First-principles data

compound  symmetry  system  theory  remark  result  measured
SnS2  -  2D slab, in-plane εxx = εyy = +1.5%  DFT (LDA)  -  average nearest-neighbor distance 2.563 Å; distance between the outermost atomic planes 2.895 Å; minimum distance from Sn to its nearest neighbors 2.563 Å; longest Sn–neighbour distance in the first coordination sphere 2.563 Å  -
Ti2MnCo  P4/mmm  -  DFT-PBEsol  -  cell length a 2.934 Å; unit-cell parameter c 5.841 Å; D_calc 6.925 g/cm^3; average nearest-neighbor distance 2.527 Å  -
Co3NiCu2  Cm  +2% uniaxial deformation along [010]  DFT-PBE  -  cell length a 13.16 Å; b 2.554 Å; unit-cell parameter c 4.308 Å; D_calc 8.850 g/cm^3; average nearest-neighbor distance 2.448 Å; minimum distance from Co to its nearest neighbors 2.401 Å  -
WMoS4  P-6m2  at 1 GPa  hybrid DFT (HSE06)  -  calculated VBM–CBM gap 1.24 eV  WMoS4 (alloy, P63/mmc) at ambient pressure: band gap 1.4 eV (photoluminescence at ambient conditions)
GeSnO2  P4mm  -  SevenNet-l3i5 (machine-learned potential)  doubtful: it includes the strain energy of another functional's geometry  formation energy per atom -1.13 eV per atom  -
β-Si3N4  P63/m  started as P63/m  B3LYP  -  calculated VBM–CBM gap 6.36 eV  Si3N4 (amorphous): band gap 5.0 eV (approximate value)
beta-cristobalite SiO2  I-42d  +0.5% biaxial strain in the (001) plane  Vashishta (force field)  -  average volume per atom 14.6 Å3/atom  unstrained SiO2 (P3221): volume 13.03 Å³/atom (diffraction)
GeSiS4  I-4  -  RPBE  -  average volume per atom 26.0 Å3/atom  -